- monoclinic HfS3 in P2_1/m, two-dimensional crystal, N = 3 layers: r²SCAN computed smallest direct gap 1.475 eV [lab value: HfS3 (monoclinic ZrSe3-type, P21/m): smallest direct gap 2.3 eV (nanostructure, UV-vis-NIR absorption)]
- MgO: PW91 computed band gap 4.57 eV [lab value: band gap 7.7 eV (rock salt)]
- cubic GeSn7 in P-43m: PBE+D3(BJ) density of states within about 0.4 eV of the Fermi level 0.100 states/eV per atom
- tetragonal HfTiSe4 in I4_1/amd, (1 1 0) surface plane, slab thickness = 12.5 Å: PBEsol computed band gap 0.76 eV
- orthorhombic NiB in Cmcm, (0 0 1) surface plane, slab thickness = 7.4 Å: PBE (remark: doubtful: it includes the strain energy of another functional's geometry) surface energy 2.52 J/m²
- rhombohedral Cd3Zn2S3Se2 in R3m, (11-20) surface plane, slab thickness = 8.1 Å: PBEsol electron affinity 4.16 eV
- monoclinic Ta3Nb3C4N2 in C2: PET-OMat-S (machine-learned potential) transverse speed of sound in a polycrystal 3.749 km/s, elastic Debye temperature 541.9 K
- monoclinic InAlN2 in Cm, (0 1 0) surface plane, slab thickness = 8.3 Å: SCAN electron affinity 4.14 eV
- hexagonal SnSi3 in P-6m2: r²SCAN (remark: doubtful) density of states within about 0.4 eV of the Fermi level 0.075 states/eV per atom
- trigonal AlScO3 in P3m1: PBE+D3(BJ) volume 11.1 Å³ per atom [lab value: AlScO3 (Pnma): volume 9.30 Å³/atom (diffraction)]
- NbWS4 in Cm: rev-vdW-DF2 density of states within about 0.2 eV of the Fermi level 0.484 states/eV per atom
- rhombohedral La2NiZnO6 in R-3, neutral antisite lanthanum on the nickel sublattice, 40-atom cell, chemical potentials of the pure elements: PBE (remark: doubtful: it includes the strain energy of another functional's geometry) defect formation energy 0.81 eV
- hexagonal NbC in P6_3/mmc, (10-10) surface plane, slab thickness = 10.8 Å: r²SCAN work function 3.56 eV [lab value: NbC (Fm-3m): work function 3.8 eV]
- LiPd, (11-20) film, about 10 Å thick: PBE work function 3.41 eV
- CsSrBr3 in Pnma, (100) surface, 16.8 Å film: PBEsol mean distance to the nearest neighbour 3.075 Å, distance between the film's outermost nuclei 15.32 Å, shortest distance between two atoms 2.874 Å
- tetragonal Ru2PtCoAl2 in P4mm, (1 1 0) surface plane, slab thickness = 4.1 Å: r²SCAN density of states within about 0.2 eV of the Fermi level 0.773 states/eV per atom, spin polarisation near the Fermi level 1.41 %, largest spin moment on one atom 1.574 μB
- triclinic Hf2ZrSi3N8 in P1: r²SCAN mean electronic relative permittivity 6.207, long-wavelength refractive index (mean over directions) 2.491
- Cd2Zn3S3Se2 in R3m, (11-20) surface, 3.9 Å film: PBEsol ionization potential 5.96 eV
- wurtzite AlP, (11-20) surface plane, slab thickness = 7.7 Å: PBEsol ionization potential 5.89 eV
- rhombohedral Ta2BP in R-3m: PBEsol bulk modulus 222 GPa
- LaAlGe, (110)-oriented film, thickness ≈ 8 Å, Ga substituted for the outermost Al: PBEsol density of states within about 0.2 eV of the Fermi level 0.471 states/eV per atom
- Cu2HfP2 in P-3m1, (0001) surface, 18.3 Å film: r²SCAN (remark: doubtful: it includes the strain energy of another functional's geometry) surface energy 0.70 J/m²
- monoclinic ScIn2AlGa2N6 in Cm, oxygen substituting for nitrogen (next to 3 In and 1 Sc), 1 out of 18: r²SCAN lattice constant a 12.20 Å, lattice constant b 3.331 Å, lattice constant c 7.992 Å, mean distance from the doped site to its 4 nearest neighbours 2.145 Å, change in volume per atom 0.605 %
- orthorhombic CrMnAs2 in Pmc2_1: SevenNet-l3i5 (machine-learned potential) volume 14.6 Å³ per atom